DFT (r2SCAN) predicts that AlAsO<sub>4</sub> (aluminium arsenate) in #82 has a V/N of 16 Å^3/atom. Experiment gives AlAsO4 (P3121) a volume of 13.61 Å³/atom (173 K, diffraction).
DFT (r2SCAN) predicts that Re<sub>5</sub>S<sub>2</sub>Ta<sub>8</sub>W<sub>3</sub> in #99 has a V/N of 17 Å^3/atom.
r²SCAN+rVV10 gives alpha-quartz silicon dioxide a V/N of 12 Å^3/atom. When it is measured, the volume is 12.55 Å³/atom (diffraction).
DFT (r2SCAN) gives BeGa<sub>2</sub>MgTe<sub>5</sub> in #1 a V/N of 30 Å^3/atom.